Q: What does r2SCAN give for Ba₂BiMgO₆ [Fm3̄m]?
A: The mean atomic volume is 15 Å³/atom.

Task: estimate the HSEsol result for CsZn₂AlTe₄ [P2/c].
Answer: mean atomic volume 38 Å³/atom

Q: What does r2SCAN+U give for Ni2Cr2Ge2O9 [P-3c1]?
A: The mean atomic volume is 10 Å³/atom.

Task: estimate the r2SCAN result for Ca₈Cr₃RhV₄O₂₄ [P1̄].
Answer: mean atomic volume 11 Å³/atom

Task: estimate the PBEsol result for monoclinic La₂SiO₅.
Answer: mean atomic volume 14 Å³/atom

Task: estimate the r2SCAN+rVV10 result for Al2PSe [P-3m1].
Answer: mean atomic volume 23 Å³/atom

Q: What does r2SCAN give for Hf₃TaC₄ [Pm3̄m]?
A: The mean atomic volume is 12 Å³/atom.

Q: What does r2SCAN+U give for Fe2TiO5 [Pbcn]?
A: The mean atomic volume is 11 Å³/atom.
Measurements on Fe2TiO5 (C2/c) find a volume of 10.43 Å³/atom (diffraction).

Task: estimate the r2SCAN0 result for HgSi₂O₅ [P1̄].
Answer: mean atomic volume 15 Å³/atom

Task: estimate the r2SCAN+rVV10 result for NaPrSeS [P4/mmm].
Answer: mean atomic volume 26 Å³/atom

Task: estimate the r2SCAN result for AlF₃ [Im3̄].
Answer: mean atomic volume 11 Å³/atom
Experiment gives AlF3 (R-3c) a volume of 10.90 Å³/atom (diffraction).

Task: estimate the r2SCAN+U result for Rb3CuO2 [P41212].
Answer: mean atomic volume 23 Å³/atom
As measured, Rb3CuO2 (P21/c) has a volume of 23.79 Å³/atom (diffraction).

Q: What does r2SCAN+rVV10 give for ThRhPd₂ [Cmcm] (no spin)?
A: The mean atomic volume is 18 Å³/atom.

Task: estimate the r2SCAN+rVV10 result for Pb₃MgS₄ [Pm3̄m].
Answer: mean atomic volume 25 Å³/atom

Q: What does r2SCAN give for Mg₂CdAs₂ [I4₁/acd]?
A: The mean atomic volume is 24 Å³/atom.

Q: What does r2SCAN+D4 give for GeSe [Cmcm]?
A: The mean atomic volume is 27 Å³/atom.
In experiments on GeSe (Pnma), the volume is 22.91 Å³/atom (diffraction).

Q: What does r2SCAN+rVV10 give for HfTaTe [P4/nmm]?
A: The mean atomic volume is 23 Å³/atom.

Q: What does r2SCAN+rVV10 give for ordered CsW₁.₅Mo₁.₅Se₃ [P6̄]?
A: The mean atomic volume is 25 Å³/atom.

Task: estimate the r2SCAN result for Ca₂PbZr₃O₉ [Pnma].
Answer: mean atomic volume 13 Å³/atom

Q: What does r2SCAN+rVV10 give for Na₂S₅ [Pnma]?
A: The mean atomic volume is 22 Å³/atom.
When it is measured, the volume is 23.19 Å³/atom (diffraction).

Task: estimate the r2SCAN+rVV10 result for Ge₅As₄P₂₅ [C2].
Answer: mean atomic volume 21 Å³/atom

Q: What does rev-vdW-DF2 give for Mg₂Ir [I4/mmm]?
A: The mean atomic volume is 17 Å³/atom.

Task: estimate the r2SCAN result for BaBO₃ [Pnma].
Answer: mean atomic volume 16 Å³/atom

Q: What does PBEsol give for ZnGaAl [P3m1]?
A: The mean atomic volume is 16 Å³/atom.